First-principles data

Calculations on PdPt5 in C2/m (pressurized to 2.5 GPa) with PBEsol yield a theoretical band gap of 0.00 eV.

Calculations on Pb4SbAsBr2 in I-4m2 (+4.5% biaxial strain in the (001) plane, other dimensions held) with revTPSS yield a theoretical band gap of 0.00 eV.

With HSE06, we obtain for TiZrVTe6 in Cm (on the lattice of HfZrVTe6) a theoretical band gap of 0.00 eV.

Calculations on K4CdAsP in R3m with SCAN yield a theoretical band gap of 1.03 eV.

Calculations on C2H6Se6 in P21/c with r2SCAN+D3(BJ) yield a theoretical band gap of 0.58 eV.

With HSE06, we obtain for Si4CSn3 in Cm (pressurized to 0.5 GPa) a theoretical band gap of 0.00 eV.

With r2SCAN+D3(BJ), we obtain for HfPtTe4 in P2/m a theoretical band gap of 0.00 eV.

Calculations on In2Ga2AlSb5 in C222 with HSE06 yield a theoretical band gap of 0.76 eV.

With PBEsol+DMFT, we obtain for Mn3FePd4 in P2/m a theoretical band gap of 0.00 eV.

Calculations on Al6N2P3As in P3m1 (-1% (0001) biaxial strain) with LAK (remark: doubtful: so small a gap may close between the k-points) yield a theoretical band gap of 0.02 eV.

Calculations on Ni2AuZn in P4/mmm (pressurized to 7.5 GPa) with HISS (remark: doubtful: the cell isn't fully relaxed) yield a theoretical band gap of 0.00 eV.

Calculations on Ba2RuFeO6 in Fm-3m with HSE06 yield a theoretical band gap of 1.39 eV.

With SOGGA, we obtain for In2Al3NSb4 in R3m (in the unit cell of In2Ga3NSb4) a theoretical band gap of 0.00 eV.

With HSE06, we obtain for UPd2Ga2 in I4/mmm a theoretical band gap of 0.00 eV.

Calculations on Cd2HgS2Te in Imm2 with HLE16 yield a theoretical band gap of 1.15 eV.

With HSE06+D3(BJ), we obtain for SnTe2 in R-3m a theoretical band gap of 0.00 eV.

When unstrained SiO2 (phase not stated) is measured, the band gap is 9.0 eV (300 K). With PBE0@PBE, we obtain for high cristobalite (SiO2) (ε_[111] = +1.5%, uniaxial) a theoretical band gap of 7.90 eV.

With LDA, we obtain for Pb2SnS3 in P-3m1 a theoretical band gap of 0.00 eV.

With HSEsol, we obtain for Ag2Se3 in Fdd2 a theoretical band gap of 0.44 eV.

With WC, we obtain for Au8Ge in I4/mmm a theoretical band gap of 0.00 eV.

With AM05, we obtain for YRh3Si2 in P6/mmm a theoretical band gap of 0.00 eV.

Calculations on BaCaAl4O8 in Pm with HSE06 yield a theoretical band gap of 6.01 eV.

Calculations on Nb2CoIrNi8 in P-4m2 (ε_[100] = +0.8%, uniaxial) with PBEsol yield a theoretical band gap of 0.00 eV.

With sX-LDA, we obtain for Pb7STe6 in C2/m (+1% (001) biaxial strain) a theoretical band gap of 0.82 eV.

Calculations on CaPt2GaPb in P4/nmm with PBEsol yield a theoretical band gap of 0.00 eV.

With EV93, we obtain for C7H8S in P21 (+3.6% (010) biaxial strain) a theoretical band gap of 3.74 eV.

Calculations on BeMnS2 in I-42d with HSE06 yield a theoretical band gap of 3.89 eV.

With r2SCAN+SOC, we obtain for Au4Ag4Ge in I4/mmm a theoretical band gap of 0.00 eV.

Calculations on Ba4Pt in Pm-3m with optB88-vdW yield a theoretical band gap of 0.00 eV.

With HSE06, we obtain for LaLuK2F8 in P4/mmm a theoretical band gap of 8.47 eV.

In experiments on unstrained Si3N4 (cubic spinel, Fd-3m), the band gap is 4.8 eV (powder, soft X-ray absorption and emission spectroscopy). With HSE06, we obtain for gamma-Si3N4 in Fd-3m (ε_[110] = -0.8%, uniaxial) a theoretical band gap of 4.72 eV.

Calculations on W2TiMoSe8 in P3m1 with HSE12s (remark: doubtful: the gap is so narrow that the bands may be crossed or inverted) yield a theoretical band gap of 0.13 eV.